First-principles data

[vdW-DF3-opt1] Hg3CdSeS2Te (space group Cm): E_form = -0.24 eV/atom
[DFT-PBEsol] Al2In4P3Sb3 (space group P3m1), under uniaxial strain of -1.6% in the [11-20] direction: E_strain = 1.461 meV atom⁻¹, uniaxial stress (tension positive) = -1.151 GPa
[DFT-r2SCAN] SnHgYb (space group P6_3mc): volume per atom = 25.7 Å^3/atom
[rVV10] BN (space group Fmm2), [001]–[100] shear strain: +2.25%: calculated E_g (direct) = 4.495 eV; vs expt.: BN (hexagonal layered, P63/mmc): smallest direct gap 6.36 eV (film, 300 K, photocurrent excitation spectroscopy)